{"formula": "vacancy-ordered double perovskite cesium tellurium iodide", "case": "+2% uniaxial strain along [111]", "xc": "DFT-PBEsol", "theoretical Eg [eV]": 1.17, "experiment": "unstrained Cs2TeI6 (Fm-3m): optical gap 1.59 eV (UV-vis reflectance)"}
{"formula": "ordered Cd0.5Mg0.5Te", "sg": "P-6m2", "xc": "DFT (LDA)", "theoretical Eg [eV]": 0.00}
{"formula": "barium disulfide", "sg": "C2/c", "case": "+2% biaxial strain in the (001) plane", "xc": "DFT-PBEsol", "theoretical Eg [eV]": 1.58, "experiment": "BaS2 (C2/c): optical gap 2.7 eV (give or take 0.1, taken as an indirect gap, at room temperature, from a Tauc plot of transmittance, on a polycrystalline film)"}
{"formula": "MoSTe", "sg": "R3m", "case": "+1.2% biaxial strain in the (0001) plane", "xc": "LDA (VWN)", "theoretical Eg [eV]": 0.29}
{"formula": "Bi2O6SrTi", "sg": "R32", "xc": "DFT-HSE06", "theoretical Eg [eV]": 1.64}
{"formula": "MoN2Nb", "sg": "Pnnm", "xc": "DFT-PBEsol", "theoretical Eg [eV]": 0.00}
{"formula": "SSeSn", "sg": "Cm", "case": "-2% biaxial strain in the (001) plane", "xc": "r2SCAN+rVV10", "theoretical Eg [eV]": 0.89, "experiment": "SSeSn (alloy, P-3m1): band gap 1.59 eV (nanostructure, diffuse reflectance)"}
{"formula": "6R-lead(II) iodide", "xc": "r2SCAN0", "theoretical Eg [eV]": 3.83, "experiment": "PbI2 (hexagonal, P-3m1): band gap 2.32 eV (298 K)"}